* MgMnO2 (space group R-3m): DFT-PBEsol (remark: not the ground state; without LO-TO splitting) highest optical phonon frequency at Γ 515 cm-1
* In4Ga4N3As5 (space group P3m1): MACE-MPA-0 (machine-learned potential) (remark: without LO-TO splitting) highest optical phonon frequency at Γ 658 cm-1
* IrCu (space group R-3m): PET-OMat-S (machine-learned potential) (remark: without LO-TO splitting) highest optical phonon frequency at Γ 241 cm-1
* ZrSiS (zirconium silicon sulfide) (space group P4/nmm): DFT (r2SCAN) (remark: without LO-TO splitting) highest optical phonon frequency at Γ 352 cm-1 [experiment: highest zone-centre phonon = 347 cm⁻¹ (tetragonal PbFCl-type, single crystal, 300 K, Raman spectroscopy)]
* Ba2TiRuO6 (space group C2/m): MACE-MPA-0 (machine-learned potential) (remark: without LO-TO splitting) highest optical phonon frequency at Γ 612 cm-1
* RuPdGe2 (space group P21): MACE-MPA-0 (machine-learned potential) (remark: without LO-TO splitting) highest optical phonon frequency at Γ 238 cm-1
* La2S2Te (space group P-3m1), on the lattice of Nd2S2Te: DFT-PBE (remark: without LO-TO splitting) highest optical phonon frequency at Γ 267 cm-1
* La3FeAl2O9 (space group P4/mmm): SevenNet-0 (machine-learned potential) (remark: without LO-TO splitting) highest optical phonon frequency at Γ 686 cm-1
* Y2ScInN4 (space group P2/m), -1.5% biaxial strain in the (010) plane: MACE-MPA-0+D3(BJ) (machine-learned potential) (remark: without LO-TO splitting) highest optical phonon frequency at Γ 587 cm-1
* InAlO3 (space group R3m), -3% biaxial strain in the (11-20) plane, other dimensions held: DFT-PBEsol (remark: without LO-TO splitting) highest optical phonon frequency at Γ 717 cm-1
* ordered Si0.5Ge0.5 (space group I-4m2), -1.6% biaxial strain in the (001) plane: Tersoff (force field) (remark: without LO-TO splitting) highest optical phonon frequency at Γ 520 cm-1 [experiment: Si0.5Ge0.5 (diamond-type random alloy, Fd-3m): highest zone-centre phonon = 490 cm⁻¹ (film, 300 K, Raman scattering)]
* Bi2Te3 (bismuth telluride), isolated sheet: DFT (LDA) (remark: without LO-TO splitting) highest optical phonon frequency at Γ 151 cm-1
* MoSe2, sheet, on the lattice of MoS2: DFT-PBE (remark: without LO-TO splitting) highest optical phonon frequency at Γ 350 cm-1
* ZrZn3 (space group Pm-3m): DFT-PBEsol (remark: without LO-TO splitting) highest optical phonon frequency at Γ 224 cm-1
* SrGaGeH (space group P3m1): DFT (r2SCAN) (remark: without LO-TO splitting) highest optical phonon frequency at Γ 1192 cm-1
* GeCSe4 (space group C2/m): DFT-PBEsol (remark: without LO-TO splitting) highest optical phonon frequency at Γ 853 cm-1
* TiO2 (titanium dioxide) (space group P42/nmc): CHGNet 0.3.0 (machine-learned potential) (remark: without LO-TO splitting) highest optical phonon frequency at Γ 660 cm-1 [experiment: TiO2 (rutile, P42/mnm): highest zone-centre phonon = 826 cm⁻¹ (single crystal, B2g mode)]
* rhombohedral BTO (space group R3m), +3% biaxial strain in the (0001) plane, other dimensions held: DFT-PBE (remark: without LO-TO splitting) highest optical phonon frequency at Γ 551 cm-1 [experiment: unstrained BaTiO3 (R3m): highest zone-centre phonon = 522 cm⁻¹ (single crystal, Raman scattering)]
* BaTi2SnO6 (space group P4/mmm), on the lattice of PbTi2SnO6: MACE-MPA-0 (machine-learned potential) (remark: without LO-TO splitting) highest optical phonon frequency at Γ 672 cm-1
* PtCo2NiSi8 (space group C2/m): MACE-MPA-0 (machine-learned potential) (remark: without LO-TO splitting) highest optical phonon frequency at Γ 358 cm-1
* ZrTaC2 (space group R-3m): PET-OMAD-S (machine-learned potential) (remark: without LO-TO splitting) highest optical phonon frequency at Γ 684 cm-1
* ZrCl (zirconium monochloride), isolated sheet, +0.8% biaxial strain in its plane: DFT (LDA) (remark: without LO-TO splitting) highest optical phonon frequency at Γ 313 cm-1
* AlGaCO (space group R3m), at 10 GPa: MACE-MPA-0 (machine-learned potential) (remark: without LO-TO splitting) highest optical phonon frequency at Γ 725 cm-1
* TiGe2TaO6 (space group Fm-3m): SevenNet-l3i5 (machine-learned potential) (remark: without LO-TO splitting) highest optical phonon frequency at Γ 873 cm-1